r²SCAN run on MgPbSe2 [P4/mmm], P-1 site ordering, fraction of unlike pairs = 67% finished: relative energy E_rel (reference: C2/m ordering) = 76.72 meV/atom
r²SCAN run on Al4SrBaS8 [C222], biaxially strained by -1% in the (100) plane finished: computed smallest valence-to-conduction band gap at the same k-point = 4.209 eV
r2SCAN+rVV10 run on As2SeTe2 [R-3m] finished: incompressibility = 36 GPa
HSE06 run on PdTl2S2 [Cmc21] finished: computed band gap = 0.54 eV
HSE06 run on chalcopyrite MgGeAs2, biaxially strained by +2.4% in the (100) plane finished: computed smallest valence-to-conduction band gap at the same k-point = 1.392 eV, reciprocal of the direction-averaged inverse hole effective mass = 0.201 m_e, ΔE vs. the undeformed cell = 7.237 meV/atom, mean in-plane stress σ∥ (positive = tensile) = 1.949 GPa
r²SCAN run on β-Cr2N finished: average volume per atom = 9.6 A^3/atom [lab value: volume = 9.97 Å³/atom (diffraction)]
EAM (force field) run on Al5Cu3Pt2 [P4/mmm], +3.6% [110] uniaxial strain, lateral dimensions fixed (remark: doubtful: it relaxed to a cell whose proportions differ from the given one's by over 8%) finished: ΔE vs. the undeformed cell = 8.789 meV/atom, stress along the uniaxial loading direction (positive for tension) = 5.284 GPa
HSE06 run on Pb3MoO6 [C2/m], -1% biaxial strain in the (001) plane finished: largest O–ligand distance in the first coordination shell = 1.953 Å, ε⊥ (normal to the (001) plane) = 1.204 %
PBEsol run on InPt2Cr [P4/mmm], biaxially strained by +2.4% in the (001) plane finished: max. atomic spin moment ms = 3.549 μ_B, mean in-plane stress σ∥ (positive = tensile) = 3.935 GPa
DD-r2SCANH run on BaP2O4H4 [Ccce] finished: computed band gap = 8.34 eV
PET-OMat-S (machine-learned potential) run on NaRuS2 [P-3m1] (remark: without LO-TO splitting) finished: top zone-centre optical mode = 278 cm-1
r²SCAN run on FeRh5 [P4/mmm] (remark: not the ground state) finished: average DOS within approximately ±0.2 eV of the Fermi level = 1.220 states/eV per atom, spin polarization near the Fermi level = -1.61 %, max. atomic spin moment ms = 3.055 μ_B
PBEsol run on Pb2CaS3 [I4/mmm] (remark: without LO-TO splitting) finished: top zone-centre optical mode = 224 cm-1
PET-OMat-S (machine-learned potential) run on Al2CuCo [I4/mmm] (remark: without LO-TO splitting) finished: top zone-centre optical mode = 341 cm-1
HSE06 run on CuPt4NiCo4 [Cm], under an applied pressure of 6 GPa finished: total magnetic moment per atom = 1.02 μB per atom
r²SCAN run on Al2Ti6O [Fm-3m] finished: average volume per atom = 15.0 A^3/atom